Simulation summary

We ran HSE06 on Au6BiIn2 in C2/m, No. 12 and found that its calculated bandgap energy is 0.00 eV.

We ran MACE-MPA-0 (machine-learned potential) on CuIn2KSe4 in I-42m, No. 121 and found that its bulk modulus is 37 GPa.

When a sheet of CdSn5O6 is calculated with PBEsol (remark: doubtful), the conduction band minimum below the vacuum level is 3.26 eV.

We ran GFN1-xTB (tight binding) on ZrSe3 in Cmcm (remark: doubtful: the gap is so narrow that the bands may be crossed or inverted) and found that its calculated bandgap energy is 0.05 eV. As measured, ZrSe3 (ZrSe3 type, P21/m) has an optical gap of 1.2 eV (optical absorption).

When a sheet of ScSb3Se4Te2 (+1% uniaxial strain in its plane, at right angles to a shortest lattice vector) is calculated with r2SCAN, the calculated bandgap energy is 1.10 eV.

We ran AM05 on Co4Fe3Pt in P4/mmm, No. 123 and found that its magnetization M is 1.91 μB/atom.

When Au2NbSe in R-3m is calculated with HSE06, the lowest optical-branch frequency at the BZ center (negative for an imaginary mode) is -40.23 cm⁻¹.

When Ag2CuInLa4 in R-3m, No. 166 is calculated with vdW-DF-C09, the N(E) within ~0.2 eV of EF is 1.054 states/eV per atom.

We ran SevenNet-l3i5 (machine-learned potential) on Al2Co2IrMn2Pd in P4mm, No. 99 and found that its energy per atom referenced to the P-4m2 atomic arrangement is 49.29 meV atom⁻¹.

We ran vdW-DF3-opt2 on As4GeS8 in F-43m, No. 216 and found that its bulk modulus is 44 GPa.

When Ga2O4Zn in Cmcm, No. 63 is calculated with r2SCAN, the crystal density is 6.697 g/cm³, the mean distance to the closest neighbouring atom is 1.979 Å, the length of lattice vector a is 2.882 Å, the b-axis length is 9.543 Å, the c lattice constant is 9.695 Å and the mean Ga-site bond distance (CN = 6) is 2.003 Å. In the lab, Ga2O4Zn (spinel, Fd-3m) shows a density of 6.17 g/cm³ (single crystal).

When gamma-O2Te in P212121, No. 19 is calculated with PBEsol, the calculated bandgap energy is 2.86 eV. When O2Te (P41212) is measured, the band gap is 3.58 eV (powder, 295 K, diffuse reflectance).